MnFe2CoNi2 in P2/m, (001) surface, 6.1 Å film by DFT-LDA (remark: doubtful: it includes the strain energy of another functional's geometry) => surface energy γ 2.41 J/m2
SnSb2Te4 in R-3m by DFT-LDA => average volume per atom 30.7 Å3/atom [expt.: volume 31.94 Å³/atom (diffraction)]
BaSrTi2O6 in Pm, As substituting for O (site 4 of 4), 1 in 18 by DFT (PBEsol) (remark: doubtful) => total spin magnetic moment of the cell 0.500 μB, highest spin magnetic moment among all atomic sites 0.161 μB
MgZnO2 in R-3m, neutral Zn vacancy, under +2.4% of biaxial strain in the (0001) plane ({111} on the underlying cubic axes), 28-atom cell, from the pure elements by DFT (PBEsol) => formation energy 4.86 eV
K2AuSb in Cmcm by DFT (PBE) => calculated bandgap energy 0.98 eV
sinoite (Si2N2O) by DFT (PBEsol) => average volume per atom 12.0 Å3/atom [expt.: volume 11.82 Å³/atom (diffraction)]
PtPdSe4 in No. 10 by PBE+D3(BJ) => lattice constant a 4.769 Å, b 3.765 Å, lattice parameter c 6.538 Å
In3P2As in P3m1 by DFT (PBEsol) => lattice constant a 4.204 Å, lattice parameter c 10.29 Å
Ba2SnTiO6 in No. 38 by DFT (PBEsol) => lattice constant a 8.054 Å, b 5.774 Å, lattice parameter c 5.795 Å, theoretical density 6.621 g cm⁻³, mean nearest-neighbor separation 2.125 Å, average nearest-neighbor distance around Sn (CN = 6) 2.057 Å
Ga2PAs (11-20) surface in No. 156, 5.9 Å thick layer by revPBE => conduction band minimum below the vacuum level 4.31 eV
η-AuSn4 (001) surface in No. 68, 6.7 Å thick layer by rev-vdW-DF2 => N(E) within ~0.2 eV of EF 0.548 states/eV per atom
Hf3TiO8 in C222, neutral Hf vacancy (site 2 of 2), 36-atom cell, from the pure elements by MACE-MPA-0+D3(BJ) (machine-learned potential) => formation energy 15.93 eV